Computed values

hexagonal ZnTe (P63mc) by TPSS -> ΔHf -0.40 eV atom⁻¹ [observed: ZnTe (F-43m): formation enthalpy = -30 kcal/mol (298 K)]
CdPbSSe (R3m), -1% biaxial strain in the (10-10) plane by PET-OMAD-S (machine-learned potential) -> E(ε) − E(0) 1.439 meV per atom, direction-averaged in-plane stress σip (positive for tension) -0.969 GPa
C14 ScFe2, -1% biaxial strain in the (10-10) plane by LDA -> magnetic moment per atom 0.87 Bohr magnetons per atom [observed: ScFe2 (P63/mmc): net moment = 0.773 μB/atom (at 4 K, from magnetisation isotherms, on a powder)]
SbB3N4 (Pmm2) by LDA (remark: doubtful: it includes the strain energy of another functional's geometry) -> ΔHf -0.18 eV atom⁻¹
HfSSe (P3m1) by HSE -> computed minimum direct band gap 2.393 eV
AlLi intermetallic (P-6m2), on the lattice of AlZn by PET-MAD-S 1.6 (machine-learned potential) -> lowest zone-center optical phonon frequency (negative if imaginary) 239.3 cm⁻¹
Pb2OF5 (C2/m), on the lattice of Sn2OF5 by HSE06@PBE -> computed Eg 1.75 eV
tin molybdenum sulfide SnMoS4 (P-6m2) by PBE+D3(BJ) -> lowest zone-center optical phonon frequency (negative if imaginary) 36.88 cm⁻¹